First-principles data

HSE predicts that W3Ta2TiAl2 [Pm, #6] has a formation energy per atom of -0.1 eV/atom. HSE gives W5Co [Cmmm, #65] (remark: doubtful) an atomic volume of 15 Å3/atom. PBEsol+DMFT predicts that CuWS4 [P2/c, #13] has a largest lasting magnetic moment of any d shell in the paramagnetic regime of 0.010 μ_B, a largest instantaneous d-shell moment m_inst of 0.309 μ_B and a mass enhancement factor of 1.001. GGA-PBEsol gives MgSc2Fe [P4/mmm, #123] (-1% (001) biaxial strain) a lowest optical phonon frequency at Γ (imaginary shown as negative) of 127.1 cm⁻¹. HSE predicts that In3HfRh8 [P3m1] has a D(E) averaged from about 0.4 eV below to about 0.4 eV above E_F of 0.499 states/eV per atom. HSE predicts that double perovskite Cs2CuBiCl6 [Fm-3m, #225] has an atomic volume of 30 Å3/atom. r²SCAN gives WTi3O8 [Immm, #71] a cell length a of 5.948 angstrom, a cell length b of 6.537 angstrom, a lattice parameter c of 6.630 angstrom, a density ρ of 5.867 g/cm3 and a mean nearest-neighbor separation of 1.967 angstrom. r²SCAN predicts that ScBiFe2O6 [R3, #146] (without spin polarization) has an atomic volume of 10 Å3/atom. r²SCAN gives kotulskite (palladium monotelluride) an atomic volume of 22 Å3/atom. When PdTe (P63/mmc) is measured, the volume is 21.17 Å³/atom (diffraction). r²SCAN gives TaFe4Zn [F-43m] a D(E) averaged from about 0.2 eV below to about 0.2 eV above E_F of 0.514 states/eV per atom, a spin polarisation near the Fermi level of 16.15 %, a modulus of rigidity (Hill average) of 96.72 GPa, a modulus of elasticity (Hill average) of 244.6 GPa, a second-order elastic constant C11 of 277.3 GPa and a second-order elastic constant C12 of 120.7 GPa. r²SCAN gives La2Ni2Au [Cmmm, #65] (-0.8% (001) biaxial strain) a D(E) averaged from about 0.2 eV below to about 0.2 eV above E_F of 0.763 states/eV per atom, a strain energy per atom of 0.943 meV per atom and an average in-plane normal stress (+ tensile, − compressive) of -0.919 GPa. TPSS gives NbFeIrNi [Pmmm, #47] ((001) biaxial strain, ε_∥ = -4.5%, ε_⊥ = 0) a D(E) averaged from about 0.2 eV below to about 0.2 eV above E_F of 0.561 states/eV per atom, an avg. Fermi velocity v_F of 4.062 10⁵ m/s, a spin polarisation near the Fermi level of -34.65 % and a largest on-site spin moment of 1.593 μ_B. DFT-LDA gives CuPS3 [P42/mnm, #136] (pressurized to 3 GPa) a harmonic average of the effective mass of holes over crystal directions of 1.147 m_0. r²SCAN predicts that CrNi6Si [P4/mmm, #123] has a D(E) averaged from about 0.2 eV below to about 0.2 eV above E_F of 0.922 states/eV per atom, a spin polarisation near the Fermi level of 24.98 % and a largest on-site spin moment of 2.249 μ_B. HSE predicts that Ti3TaIn2C2 [P3m1, #156] (remark: without LO-TO splitting) has a top zone-centre optical mode of 666 cm⁻¹. r²SCAN predicts that W2Mo2CrN5 [P3m1, #156] (pressurized to 10 GPa) has a cell length a of 2.813 angstrom, a lattice parameter c of 27.90 angstrom, a density ρ of 11.84 g/cm3, a mean nearest-neighbor separation of 2.122 angstrom, a minimum first-shell coordination distance d_min of N of 2.047 angstrom and a maximum first-shell bond length around nitrogen of 2.201 angstrom.